| Formula | Space group | System | Method | Remark | Result | experimental value |
|---|---|---|---|---|---|---|
| hexagonal Mg$_{3}$BN$_{3}$ | P6$_{3}$/m | - | PET-OMat-S (machine-learned potential) | - | elastic Debye temperature 826.2 K | - |
| In4BP5 | R3m | - | DFT (r2SCAN) | - | lowest optical phonon at the zone centre (negative if imaginary) 40.50 cm⁻¹ | - |
| monoclinic Co$_{2}$Fe | C2/c | -1.2% strain applied along the [010] axis | SevenNet-0 (machine-learned potential) | - | energy relative to the unstrained cell 0.586 meV/atom; uniaxial stress, positive in tension -1.421 GPa | - |
| bixbyite Al$_{2}$O$_{3}$ | - | - | hybrid DFT (HSE06) | without LO-TO splitting | highest zone-center phonon frequency 826 cm⁻¹ | Al2O3 (corundum, R-3c): highest zone-centre phonon 751 cm⁻¹ (ceramic, Raman backscattering) |
| Ba3Sr3SSe3Te2 | Cm | - | hybrid DFT (HSE06) | doubtful: it includes the strain energy of another functional's geometry | energy of mixing from Ba6SSe3Te2 and Sr6SSe3Te2 in the C2/m structure 5.037 meV/atom | - |
| Mg2LuAg | F-43m | - | PET-OMAD-S (machine-learned potential) | - | longitudinal speed of sound in a polycrystal 3.511 km/s; transverse speed of sound in a polycrystal 1.736 km/s; elastic Debye temperature 210.3 K | - |
| Ga2BP3 | I-4m2 | on the lattice of Al2BP3 | AM05 | - | hole mass (harmonic mean over directions) 0.238 m_e | - |
| rhombohedral Cs$_{3}$Ag$_{3}$As$_{2}$ | R-3m | - | DFT (LDA) | - | volume 30 Å³ per atom | - |
| tetragonal Ca$_{4}$GeSe$_{5}$ | I4 | - | PET-OMAD-S (machine-learned potential) | - | volume 25 Å³ per atom | - |
| trigonal CdZn$_{3}$SSe$_{3}$ | P3m1 | - | DFT (r2SCAN) | - | lowest optical phonon at the zone centre (negative if imaginary) 33.78 cm⁻¹ | - |
| tetragonal Ti$_{3}$Pt$_{2}$Si | P4/mmm | - | PET-OMat-S (machine-learned potential) | - | shear modulus (Hill average) 71.44 GPa; Young's modulus (Hill average) 187.6 GPa; elastic constant C11 296.6 GPa; elastic constant C12 85.81 GPa; elastic constant C13 117.8 GPa; elastic constant C33 265.6 GPa | - |
| cubic ZrAuZn$_{2}$ | Fm-3m | - | DFT (r2SCAN) | doubtful: two programs disagree under PBEsol | electron-phonon coupling constant λ 1.070 | - |
| tetragonal Cd$_{3}$Hg$_{2}$Se$_{5}$ | I-4m2 | +1% strain applied along the [100] axis | HSE12 | - | calculated band gap 1.0 eV | - |
| tetragonal Mg$_{2}$ZrCu | P4/mmm | - | SevenNet-0 (machine-learned potential) | doubtful: it relaxed to a cell whose proportions differ from the given one's by over 8% | volume 18 Å³ per atom | - |
| tetragonal NbTiN | P4/nmm | - | hybrid DFT (HSE06) | - | volume 13 Å³ per atom | - |
| triclinic KCaI$_{2}$Br | P1 | +2% equibiaxial strain in (001) | DFT (r2SCAN) | - | calculated smallest direct gap 4.701 eV | - |
| trigonal GeSi$_{3}$ | P3m1 | - | DFT (r2SCAN) | - | volume 21 Å³ per atom | - |
| orthorhombic Sr$_{2}$Ga$_{2}$Al | Immm | - | DFT (PBEsol) | - | lowest optical phonon at the zone centre (negative if imaginary) 74.95 cm⁻¹; electron-phonon coupling constant λ 0.622; electrons' mean free path at 300 K 3.288 nm | - |
| cubic NaKSe | F-43m | - | hybrid DFT (HSE06) | - | volume 33 Å³ per atom | NaKSe (Pnma): volume 28.00 Å³/atom (diffraction) |
| Ir3Cu | R-3m | on the lattice of Ir3Pt | WC | - | density of states within about 0.2 eV of the Fermi level 0.877 states/eV per atom; mean Fermi velocity 5.165 10⁵ m/s | - |
| monoclinic Nb$_{2}$S$_{5}$ | C2/m | - | DFT (r2SCAN) | - | volume 30 Å³ per atom | - |
| cubic Tl$_{3}$OI | Pm-3m | - | SevenNet-0 (machine-learned potential) | - | volume 29 Å³ per atom | - |
| rhombohedral Hf$_{2}$WAl$_{3}$ | R-3m | +1.5% strain applied along the [0001] axis | SG4 | - | density of states within about 0.2 eV of the Fermi level 0.646 states/eV per atom; energy relative to the unstrained cell 2.678 meV/atom; uniaxial stress, positive in tension 3.407 GPa | - |
| trigonal Hg$_{3}$Zn$_{5}$S$_{5}$Se$_{3}$ | P3m1 | -2.4% equibiaxial strain in (0001) | hybrid DFT (HSE06) | - | volume 23 Å³ per atom | - |
| cubic MgAu$_{3}$B | Pm-3m | - | MACE-MPA-0 (machine-learned potential) | without LO-TO splitting | highest zone-center phonon frequency 368 cm⁻¹ | - |
| trigonal CsScW$_{2}$O$_{8}$ | P-3m1 | - | DFT (PBEsol) | - | static dielectric constant 7 | - |
| tetragonal In$_{2}$AlGaTe$_{4}$ | I-42m | - | PET-MAD-S 1.6 (machine-learned potential) | - | formation energy -0.4 eV per atom | - |
| AlGaSSe2 | R3m | - | HSE06+D3 | - | density 4.324 g/cm³; mean distance to the nearest neighbour 2.359 Å; lattice constant a 3.696 Å; lattice constant c 27.92 Å; mean distance from the Al site to its 6 nearest neighbours 2.513 Å | - |
| NiPt2Cu | Pmmm | - | DFT (PBEsol) | - | Poisson's ratio (Hill average) 0.341; longitudinal speed of sound in a polycrystal 4.659 km/s; transverse speed of sound in a polycrystal 2.288 km/s; elastic Debye temperature 324.9 K | - |
| tetragonal SrAg$_{2}$S$_{2}$ | I4$_{1}$/amd | -2% strain applied along the [110] axis | DFT (PBEsol) | - | energy relative to the unstrained cell 0.991 meV/atom; uniaxial stress, positive in tension -0.694 GPa | - |
| monoclinic RbTlIn$_{2}$Cl$_{4}$ | P2/m | +3.6% (010) biaxial strain, out-of-plane dimension fixed | SCAN | - | calculated band gap 2.7 eV | - |
| hexagonal Zr$_{3}$IrGa$_{5}$ | P-62m | - | r²SCAN+SOC | - | volume 17 Å³ per atom | - |